First-principles data

derived from first-order quasi-harmonic phonons in HSE06 (with r2SCAN's k-mesh correction) predicts that zinc blende GeSi has a HSE06-calculated strength of the thermoelastic relaxation at room temperature of 2.24 parts per thousand.
r2SCAN predicts that the Ti-Ir-Au compound Ti6IrAu (Pm-3) (remark: the magnetic order is undecided) has a net magnetization of 0.12 μB per atom.
r2SCAN gives the (112) surface plane of Zr-Ti-Co compound ZrTiCo (Pnma) (non-spin-polarized) a WF of 3.88 eV.
r2SCAN predicts that the (010) surface plane of calcium copper oxide CaCu2O2 (Pnma) (remark: may be polar) has a surface energy γ of 1.02 J/m².
r2SCAN gives the nickel scandium oxide Ni2ScO4 (I4_1/a) a calculated VBM–CBM gap of 0.82 eV.
r2SCAN predicts that FeCo4Al3 (P4/mmm) (remark: the magnetic order is undecided) has a largest atomic magnetic moment of 3.03 μB, a saturation magnetic polarisation J_s of 0.70 T, an absolute spin polarisation at the Fermi level of 45 % and a min(E_non-FM) − E_FM of 0.0 meV per magnetic atom.
r2SCAN gives the titanium chromium carbide TiCrC2 (R-3m) a volume of 9.4 Å^3/atom.
r2SCAN gives the (111) surface plane of Ag-Hf-In compound Ag2HfIn (Fm-3m) a WF of 4.53 eV.
r2SCAN+U predicts that MgFeGe2O6 (C2/c) has a volume of 11.2 Å^3/atom.
AMSET (on r2SCAN's bands) gives the cadmium zinc selenide CdZn4Se5 (I-4m2) (wavelength: 580, thickness: 500, diameter: 5, bias: 0, gap: G0W0, bands: semilocal) an electron mobility (μ_e) in the PD of 458.0 cm2/V·s and a photodiode hole mobility μ_h of 29.8 cm2/V·s.
DD-RSH-CAM with spin-orbit coupling predicts that the gallium aluminum oxide Ga3AlO6 (P-1) has a calculated energy by which the lowest direct gap exceeds the band gap with the DD-RSH-CAM functional of 0.02 eV.
r2SCAN gives the (211) surface plane of tantalum cobalt boride Ta2Co6B (Fm-3m) a WF of 4.60 eV.
PBEsol gives the zinc indium sulfide ZnIn5S8 (F-43m) a ρ(300 K) of 65.6 μΩ cm.
DD-RSH-CAM with spin-orbit coupling predicts that the strontium niobium oxide Sr3Nb6O11 (P-3m1) has a calculated energy by which the lowest direct gap exceeds the band gap with the DD-RSH-CAM functional of 0.39 eV.
at 0 K, r2SCAN+rVV10 predicts that Al2CS (Pna2_1) has a largest component of the clamped Pockels tensor of 0.40 pm/V, a maximum n³r (clamped) of 6.2 pm/V and a clamped n³r/ε in the optimal direction (ε parallel to the applied field) of 0.563 pm/V.
Boltzmann equation in r2SCAN+rVV10 gives In4Se3S (P63mc) a r2SCAN BTE coherent share of κ_lat at room temperature of 0.56 %, a ratio of κ_L in the most conductive direction to that in the least conductive at room temperature (Boltzmann transport, r²SCAN) of 13.01, a lattice thermal conductivity along the least conductive direction at room temperature (BTE, r2SCAN) of 0.85 W/mK, an average relative linewidth ⟨Γ/ω⟩ at room temperature from the r2SCAN phonon Boltzmann equation of 0.81 % and an average κ_L at room temperature (BTE, r2SCAN) of 7.68 W/mK.
r2SCAN+rVV10 predicts that the (11-21) surface plane of Ba3As2P (P-62m) (remark: may be polar) has a surface energy γ of 0.76 J/m².
r2SCAN gives the (111) surface plane of type-I clathrate Ba4Si23 a surface energy γ of 0.53 J/m².
r2SCAN+rVV10, for the best-conducting or the mean polarisation gives SrNiAs2 (Cmcm) (remark: above a zero of ε1 at 3.03 eV that is too damped to count) an energy of the lowest-lying plasmon mode for the most conducting or the mean polarization of 15.28 eV.
DD-RSH-CAM with spin-orbit coupling gives Li4GaSbO6 (C2) a calculated VBM–CBM gap of 7.45 eV.
Boltzmann equation in r2SCAN gives Y2O2(O2) (C2/m) a r2SCAN BTE coherent share of κ_lat at room temperature of 1.00 %, a ratio of κ_L in the most conductive direction to that in the least conductive at room temperature (Boltzmann transport, r²SCAN) of 1.21, a lattice thermal conductivity along the least conductive direction at room temperature (BTE, r2SCAN) of 15.49 W/mK, an average relative linewidth ⟨Γ/ω⟩ at room temperature from the r2SCAN phonon Boltzmann equation of 1.20 %, an average κ_L at room temperature (BTE, r2SCAN) of 17.51 W/mK and an isotropically averaged lattice contribution to the thermal conductivity for a crystallite size of 20 nm at room temperature (DFT, r2SCAN) of 6.58 W/mK.
r2SCAN+rVV10 predicts that In2As2Te5 (P-3m1) has a theoretical density of 6.48 g/cm³, a decomposition energy ΔE_d (compound minus competing phases) of 98 meV per atom, a cohesive energy of 2.78 eV per atom and a DOS at the Fermi level of 0.37 per eV per atom.
r2SCAN gives the titanium niobium carbide Ti2NbC (C2/m) a r2SCAN pairing gap variation over the Fermi surface, with spin-orbit correction if any of 88 %, a clean-limit London penetration depth (r2SCAN, with any spin-orbit correction) of 60 nm, a clean-limit coherence length (r2SCAN, with any SOC correction) of 77 nm, a product λ⟨ω²⟩ of EPC constant and mean square phonon frequency in r2SCAN, with any SOC correction of 414 meV² and an Allen–Dynes logarithmic average frequency of 16.4 meV.
r2SCANh gives rhombohedral LaGaO3 (R-3c) a volume of 11.7 Å^3/atom. In experiments on LaGaO3 (R-3c), the volume is 11.91 Å³/atom (diffraction).